Computed values

## hexagonal lanthanum silver antimonide LaAgSb (P63/mmc)
r²SCAN results
formation energy per atom: -0.93 eV/atom

## CrS (P63/mmc), +2.4% biaxial strain in the (0001) plane
HSE06 results
electronic DOS in a window of about ±0.2 eV centered on the Fermi energy: 0.560 states/eV per atom
largest atomic spin magnetic moment: 3.136 μB
lab value: unstrained CrS (monoclinic, C2/c): ordered moment 3.4 μB (for Cr, neutron diffraction)

## monoclinic HfZr2S2Te4 (Cm), biaxial ε∥ = -2.4%, (001) plane
rev-vdW-DF2 results
theoretical band gap: 0.00 eV

## Ca2MnBr6 (R-3)
BEEF-vdW results
remark: without LO-TO splitting
ω_max(Γ): 205 cm-1

## rhombohedral Nb2CuAl3 intermetallic (R-3m)
RPA@r²SCAN results
formation energy per atom: -0.44 eV/atom

## orthorhombic barium niobium oxide BaNb2O6 (Pmma)
TPSSh results
theoretical band gap: 2.78 eV
lab value: BaNb2O6 (C2221): band gap 3.77 eV (powder, diffuse reflectance)

## monoclinic gold nickel sulfide AuNiS2 (C2/c)
r²SCAN results
minimum pair distance r_min around Au sites: 2.338 angstrom

## tetragonal Y3Ru2In intermetallic (P4/mmm)
HSE06 results
atomic volume: 21.8 Å³/atom

## tetragonal Mg3Lu4Al intermetallic (P4/mmm), same cell size and shape as Mg3Sc4Al
r²SCAN results
incompressibility: 74 GPa

## Pb4HgS5 (R-3m)
LDA results
theoretical Eg (direct): 0.530 eV

## tetragonal RhPtAl2 intermetallic (P4/mmm)
PBEsol results
atomic volume: 13.7 Å³/atom

## orthorhombic Cd2Hg2SeTe3 (Amm2)
revPBE0 results
theoretical band gap: 1.12 eV

## NaPrRuH6 (P42/mmc)
HSE06 results
remark: doubtful
theoretical band gap: 3.36 eV

## tetragonal molybdenum iron gallium nitride Mo2FeGaN (P4/mmm)
r²SCAN results
transverse acoustic velocity vT in polycrystalline form: 3.632 km/s
Debye characteristic temperature from elastic data: 517.0 K

## orthorhombic ZrGeO4 (Pmmm)
PBEsol results
atomic volume: 11.3 Å³/atom
lab value: ZrGeO4 (I41/a): volume 10.41 Å³/atom (diffraction)

## CaScAgTe3 (Cmcm)
PBEsol results
Debye characteristic temperature from elastic data: 164.8 K

## tetragonal Fe2Ir4GaAl intermetallic (P4/mmm)
MACE-MPA-0 (machine-learned potential) results
G_VRH: 55.10 GPa
Hill-averaged Young's modulus: 153.7 GPa
c11: 362.8 GPa
c12: 132.7 GPa
c13: 231.5 GPa
c33: 265.4 GPa

## hexagonal TaAl2 intermetallic (P6422), same cell size and shape as TaRu2
r²SCAN results
electronic DOS in a window of about ±0.2 eV centered on the Fermi energy: 0.579 states/eV per atom

## monoclinic zirconium gallium selenide Zr2GaSe4 (P2/m)
MACE-MPA-0 (machine-learned potential) results
incompressibility: 21 GPa

## K2Zn2STeSe (Cm)
HSE06 results
theoretical band gap: 2.67 eV

## rock salt YSe
BLYP results
electronic DOS in a window of about ±0.2 eV centered on the Fermi energy: 0.569 states/eV per atom
mean Fermi velocity ⟨vF⟩: 7.545 10⁵ m/s
G_VRH: 26.84 GPa
Hill-averaged Young's modulus: 71.38 GPa
c11: 162.1 GPa
c12: 23.58 GPa

## trigonal TiMo2Si3C6 (P3m1)
r²SCAN results
ρ: 4.702 g/cm^3
average nearest-neighbour interatomic distance: 1.935 angstrom
lattice constant a: 3.143 angstrom
unit-cell parameter c: 16.35 angstrom
mean distance d_avg of the 4 nearest atoms from the Ti site: 2.014 angstrom

## trigonal lithium tin fluoride Li2SnF6 (P321), biaxial ε∥ = -1%, (10-10) plane
r²SCAN+D3(BJ)-ATM results
remark: doubtful: the cell may not be fully relaxed
CBM effective mass: 0.77 m_0

## Mn3IrRhS8 (Cm), at 4 GPa
r²SCAN results
atomic volume: 17.7 Å³/atom